Computed values

[MACE-MPA-0 (machine-learned potential)] V3N in P6_322: heat of formation = -0.68 eV atom⁻¹
[vdW-DF2] Ti2CN in P-6m2: heat of formation = -1.39 eV atom⁻¹
[PBEsol] CaZn2O3 in I4/mmm: heat of formation = -1.87 eV atom⁻¹
[PBE] Ti3WAl2C2 in P3m1: heat of formation = -0.62 eV atom⁻¹
[MACE-MPA-0 (machine-learned potential)] NbRuNiAl in P4mm: heat of formation = -0.44 eV atom⁻¹
[PBEsol] C40 CrSi2 in P6222: heat of formation = -0.47 eV atom⁻¹ [experiment: formation enthalpy = -77.3 kJ/mol (298 K)]
[PET-OMat-S (machine-learned potential)] In3AlN4 in R-3m: heat of formation = -0.02 eV atom⁻¹
[PBE] A15 Nb3Sn in Pm-3n (remark: doubtful: it includes the strain energy of another functional's geometry): heat of formation = -0.17 eV atom⁻¹ [experiment: NbSn0.3333 (alloy, Pm-3n): formation enthalpy = -21.59 kJ/mol (298 K, Knudsen effusion mass spectrometry at high temperature)]
[r²SCAN] Sr6SnPbO2 in Fm-3m (remark: doubtful: it includes the strain energy of another functional's geometry): heat of formation = -1.68 eV atom⁻¹
[PBEsol] CaMgSi2O6 (calcium magnesium metasilicate) in R-3: heat of formation = -2.91 eV atom⁻¹ [experiment: CaMgSi2O6 (diopside, C2/c): formation enthalpy = -3206.2 kJ/mol (298 K)]
[PBEsol] HfNbSi in P3m1: heat of formation = -0.17 eV atom⁻¹
[PBEsol] Sr2ClF3 in Pn-3m: heat of formation = -3.42 eV atom⁻¹
[LDA] TlYTe2 in R-3m: heat of formation = -1.03 eV atom⁻¹
[r²SCAN] CsCl-type PdMg in Pm-3m: heat of formation = -0.72 eV atom⁻¹
[PET-OMAD-S (machine-learned potential)] Al2SbP in R-3m: heat of formation = -0.17 eV atom⁻¹
[PBE] HfZr3C4 in P4/mmm (remark: doubtful: it includes the strain energy of another functional's geometry): heat of formation = -0.96 eV atom⁻¹